Calculated properties

C$_{14}$H$_{14}$Cl$_{2}$HgN$_{2}$O in P$\bar{1}$ by r²SCAN+D3(BJ) → V/N 10.9 Å³ per atom [measured: volume 11.55 Å³/atom (293 K, diffraction)]
Fe3Co3Ni4 in P3m1 by DFT-PBEsol → enthalpy of formation 0.03 eV/atom
PuMg$_{2}$ in Fd$\bar{3}$m by PET-OMat-S (machine-learned potential) → v$_{L}$ (polycrystal) 3.197 km/s, v$_{t}$ (polycrystal) 1.833 km/s, elastic Debye temperature θ$_{D}$ 206.2 K
ordered RbTa$_{0.5}$Nb$_{0.5}$O$_{3}$ in Imm2 by DFT-HSE06 → largest O–ligand distance in the first coordination shell 2.006 Å